Bi2Ca4O9(10-14) surface (space group P-3c1)
functional: DFT (r2SCAN)
surface formation energy: 1.03 J m-2

Hg3S2Se (space group Cc)
functional: Boltzmann equation in the hybrid HSE06
mean relative phonon linewidth at 300 K (BTE, HSE06): 7.08 %

GeLa2S (space group I41/amd)
functional: Boltzmann equation in r²SCAN
Wigner coherence term as a fraction of the total lattice thermal conductivity at 300 K (r2SCAN, Boltzmann transport): 1.45 %
average phonon linewidth-to-frequency ratio at 300 K from the Boltzmann transport equation with r2SCAN: 0.83 %

KCu3Te3 (space group R-3)
functional: hybrid DFT (HSE06)
magnetization M: 0.00 μ_B/atom

beta-N4Si3
functional: HSE06 with spin-orbit coupling
calculated bandgap: 5.78 eV
expt.: N4Si3 (amorphous): band gap 5.0 eV (298 K)

Sb4As2Se3 (space group P-3m1)
functional: r²SCAN+rVV10
magnetization M: 0.00 μ_B/atom

Fe6Ge6Tb (space group Cmcm)
functional: DFT (r2SCAN)
modulus of elasticity in shear: 81 GPa
Young's modulus of elasticity: 202 GPa

MoN2Ti (space group P63/mmc), temperature: 300, grain: 20
functional: Boltzmann equation in r²SCAN
average phonon linewidth-to-frequency ratio at 300 K from the Boltzmann transport equation with r2SCAN: 2.92 %
Wigner coherence term as a fraction of the total lattice thermal conductivity at 300 K (r2SCAN, Boltzmann transport): 4.46 %

MoSeTe (space group P-3m1)
functional: r²SCAN+D4
modulus of elasticity in shear: 30 GPa
Young's modulus of elasticity: 72 GPa

Hf2O(2 0 1) surface (space group Pnnm)
functional: DFT (r2SCAN)
surface formation energy: 2.15 J m-2

In5RhZr (space group P4/mmm)
functional: DFT (r2SCAN)
magnetization M: 0.00 μ_B/atom

B3Ru7 (space group P63mc)
functional: isotropic Eliashberg theory in r²SCAN
isotropic Eliashberg T_c (r2SCAN): 11.9 K
expt.: superconducting temperature 2.6 K (from the bulk magnetisation, on a single crystal)